{"formula": "Co2NiPtSi4", "sg": "Pm", "xc": "SevenNet-0 (machine-learned potential)", "E_f [eV/atom]": -0.60}
{"formula": "N5Sc3Y2", "sg": "R-3m", "xc": "PBEsol", "E_f [eV/atom]": -1.96}
{"formula": "Sr2FeBiO6", "sg": "I4/mmm", "xc": "PBE+U", "net spin moment [μ_B/atom]": 0.00}
{"formula": "Co6Ge6Mg", "sg": "P6/mmm", "measured": "volume = 13.27 Å³/atom (diffraction)", "xc": "MACE-MPA-0 (machine-learned potential)", "V/N [Å³/atom]": 13.2}
{"formula": "NbSe4V", "sg": "Cmmm", "case": "+2% biaxial strain in the (001) plane, other dimensions held", "xc": "LDA", "DOS near E_F (about ±0.2 eV) [states/eV per atom]": 0.774, "maximum local spin moment [Bohr magnetons]": 0.000}
{"formula": "Heusler AlNbRu2", "xc": "r²SCAN", "Voigt-Reuss-Hill Poisson ratio ν_VRH": 0.271, "polycrystalline longitudinal sound velocity [km s⁻¹]": 6.815, "transverse acoustic velocity v_T in polycrystalline form [km s⁻¹]": 3.818, "Θ_D (elastic) [K]": 517.5}
{"formula": "N3NbTi2", "sg": "C2/m", "xc": "PBE", "DOS near E_F (about ±0.4 eV) [states/eV per atom]": 0.437}
{"formula": "Ba2FeCoO6", "sg": "Fm-3m", "xc": "PET-OMat-S (machine-learned potential)", "remark": "without LO-TO splitting", "maximum zone-center phonon frequency (no LO-TO splitting) [1/cm]": 408}
{"formula": "Al3NO3", "sg": "R-3m", "case": "+2% uniaxial strain along [0001]", "xc": "PBE", "ΔE vs. the undeformed cell [meV atom⁻¹]": 5.042, "uniaxial stress (+ tensile, − compressive) [GPa]": 8.639}
{"formula": "CrNiTe2", "sg": "P-3m1", "case": "-3% uniaxial strain along [11-20]", "xc": "PBEsol", "calculated energy band gap [eV]": 0.00}
{"formula": "Mg5PbS3Se3", "sg": "Cm", "xc": "r²SCAN", "V/N [Å³/atom]": 26.1}
{"formula": "Cl12InK4Ta", "sg": "R-3m", "xc": "PET-MAD-S 1.6 (machine-learned potential)", "minimum optical phonon frequency ω_min at the Γ point (imaginary modes negative) [1/cm]": -56.15}
{"formula": "FeO3Sc", "sg": "R32", "xc": "rigid-ion Morse (force field)", "remark": "not the ground state", "bulk modulus [GPa]": 221}
{"formula": "ordered W0.5Mo0.5O2", "sg": "P-6m2", "xc": "GW (G0W0 from PBEsol)", "calculated energy band gap [eV]": 1.25}
{"formula": "moganite (silicon dioxide)", "case": "+1% uniaxial strain along [001]", "measured": "unstrained SiO2 (C2/c): volume = 12.67 Å³/atom (298 K, diffraction)", "xc": "PBEsol", "V/N [Å³/atom]": 13.2}
{"formula": "GeIr", "sg": "Pnma", "measured": "volume = 15.37 Å³/atom (diffraction)", "xc": "TPSS", "V/N [Å³/atom]": 15.7}